DFT results

With PBEsol+D3(BJ), we obtain for LiHg2TlTe4 [I-42m] (remark: doubtful: the gap is so narrow that the bands may be inverted) a hole conductivity effective mass (directional harmonic mean) of 0.093 m_0.

With DFT-PBEsol, we obtain for Mn2IrN [P-6m2] a volume per atom of 9.9 Å³/atom.

With DFT-PBEsol, we obtain for HfN2O8Sr [P-3] a k at 193 nm of 0.538.

Calculations on AgNb5 [Cmmm] (-0.8% uniaxial strain parallel to [001]) with SevenNet-l3i5 (machine-learned potential) yield a volume per atom of 18.2 Å³/atom.

Calculations on O4Rb3Rh [I4/mmm] (cell parameters taken from Cs3RhO4) with AM05 yield a density of states within about 0.2 eV of the Fermi energy of 0.725 states/eV per atom, a spin polarisation near the Fermi level of 95.96 % and a maximum local spin moment of 0.902 μ_B.

Calculations on monoclinic tungsten trioxide [P21/c] with DFT-PBEsol yield a volume per atom of 13.7 Å³/atom. Experiment gives it a volume of 13.22 Å³/atom (diffraction).

Calculations on AlPd2 [P63/mmc] (cell parameters taken from Pd2Pb) with DFT-r2SCAN yield a density of states within about 0.2 eV of the Fermi energy of 0.377 states/eV per atom, a second-order elastic constant C11 of 17.00 GPa, a second-order elastic constant C12 of 87.14 GPa, a second-order elastic constant C13 of 21.97 GPa, a second-order elastic constant C33 of 93.55 GPa and a second-order elastic constant C44 of 6.74 GPa.

Calculations on Br2La2P [P-3m1] with RPA@r²SCAN yield a heat of formation of -2.03 eV/atom.